DFT results

Formula, Space group, System, Functional, Cell volume per atom [Å³/atom], experiment
Ga3Al3As4Sb2, No. 156, -, PET-OMAD-S (machine-learned potential), 24.8, -
PbMg2SeTe2, No. 8, -, r²SCAN, 34.7, -
Hf3RhCo4Ir4, No. 10, -, PBEsol, 13.9, -
Cd2Hg3S2Te3, No. 44, -, r²SCAN, 25.6, -
Hf2FeCo, No. 123, -, PBEsol, 14.9, -
VMo2NbS8, No. 10, -, PBEsol, 16.6, -
YMoN2, No. 166, -, PBEsol, 11.5, -
Ag2Sn3PbAs6, No. 1, -, r²SCAN, 28.3, -
Ba2SrRu3O9, No. 166, -, PBEsol, 13.1, -
Pt2In3, No. 164, -3% [11-20] uniaxial strain, SevenNet-0 (machine-learned potential), 20.8, -
HfAu4, No. 87, -, PET-OMAD-S (machine-learned potential), 17.3, -
He, No. 194, under 1.5 GPa pressure, rVV10, 10.1, -
CuP2MoSe6, No. 5, -, r2SCAN+rVV10, 22.8, -
SnMnO4, No. 14, -, r²SCAN, 10.6, -
La2Lu2Ge2O, No. 139, -, SevenNet-0 (machine-learned potential), 23.7, -
RhCu2Al4, No. 65, +1% (001) biaxial strain, PBEsol, 14.5, -
InAlSb2, R3m, -, r²SCAN, 32.3, -
CrB3, No. 166, -, TM, 7.3, -
AuCoO2, No. 194, -1.5% [0001] uniaxial strain, PET-OMat-S (machine-learned potential), 11.1, -
TaV2Ni6Mg3, Cmmm, -, PET-OMat-S (machine-learned potential), 13.3, -
ordered Sn0.375Ge0.625Se, No. 8, "Cm ordering, 25% unlike pairs", r2SCAN+rVV10, 25.1, -
CdHgS2, R3m, -, r²SCAN, 25.7, -
Hf3IrAu2Al3, No. 189, under 4 GPa pressure, r²SCAN, 17.3, -
Ba6SSe3Te2, No. 12, -2.4% (100) biaxial strain, HSE06, 36.7, -
Ti2Te, No. 63, -, PET-OMat-S (machine-learned potential), 18.4, -
C5H6N2O5, P-1, -, HSE06+D3, 9.2, "volume = 9.51 Å³/atom (298 K, diffraction)"
C12H4Cl4S4, No. 14, -, r2SCAN+D3(BJ)-ATM, 14.8, "volume = 14.94 Å³/atom (123 K, diffraction)"
TaCo3B2, P6/mmm, -, HSE12s, 9.4, -
Ta2VWN4, No. 156, -2.4% (0001) biaxial strain, r²SCAN, 9.7, -
C4H3BrN2, No. 14, under 6 GPa pressure, r2SCAN+D3(BJ), 9.6, "C4H3BrN2 (P21/c) at ambient pressure: volume = 12.61 Å³/atom (193 K, diffraction)"
Ag3InAl2Se6, No. 82, under 6 GPa pressure, PBEsol, 23.1, -
Be3Zn2CdSe3Te3, No. 8, -, PET-MAD-S 1.6 (machine-learned potential), 23.8, -